First-principles data

Task: estimate the HSE06 hybrid DFT result for KZn4As3 (P4/mmm).
Answer: theoretical bandgap 0.8 eV

Q: What does r2SCAN meta-GGA give for Li4SrEuPb2 (R-3m)?
A: The theoretical bandgap is 0.0 eV.

Q: What does r2SCAN+rVV10 give for Cu2CdO4 (Fd-3m)?
A: The theoretical bandgap is 0.3 eV.

Q: What does HSE06 hybrid DFT give for K2PdF4 (C2/m)?
A: The theoretical bandgap is 4.4 eV.

Task: estimate the DFT (PBE) result for tetragonal SrC2.
Answer: theoretical bandgap 1.7 eV

Task: estimate the GW (G0W0 from r2SCAN) result for Ra3In2O5Cl2 (I4/mmm) (start: r²SCAN).
Answer: theoretical bandgap 2.9 eV

Task: estimate the r2SCAN+D4 result for Ac3Te2I5 (P21/m).
Answer: theoretical bandgap 1.8 eV

Task: estimate the r2SCAN meta-GGA result for KPbVO4 (Pnma).
Answer: theoretical bandgap 3.6 eV

Q: What does r2SCAN meta-GGA give for CaMnFeGe2 (I-4m2)?
A: The theoretical bandgap is 0.0 eV.

Task: estimate the r2SCAN0 result for CsMgF3 (P63/mmc).
Answer: theoretical bandgap 10.3 eV

Q: What does HSE06 hybrid DFT give for NaScTi2O6 (R-3)?
A: The theoretical bandgap is 5.2 eV.

Q: What does HSE06 hybrid DFT give for LaYSi2Te6 (R3)?
A: The theoretical bandgap is 1.6 eV.

Q: What does r2SCAN meta-GGA give for H3AsO4 (P2_1)?
A: The theoretical bandgap is 4.2 eV.

Task: estimate the r2SCAN0 result for LiBePO4 (I-4).
Answer: theoretical bandgap 9.9 eV

Q: What does HSE06 hybrid DFT give for Cs2TcBr5 (P4/mmm)?
A: The theoretical bandgap is 1.9 eV.

Task: estimate the r2SCAN+rVV10 result for KCuThS3 (Cmcm).
Answer: theoretical bandgap 2.2 eV
In experiments on it, the optical gap is 2.95 eV (at an unstated temperature, by optical spectroscopy).